DFT results

We ran r2SCAN+D4 on MgTa2O6 in P42/mnm and found that its unit-cell edge length a is 4.714 Å and its lattice parameter c is 9.179 Å. When it is measured, a = 4.719, c = 9.2 Å (tri-rutile, powder, diffraction).
We ran GGA-PBE on niobium nitride in Fm-3m and found that its unit-cell edge length a is 4.421 Å. When it is measured, a = 4.42 Å (rock salt).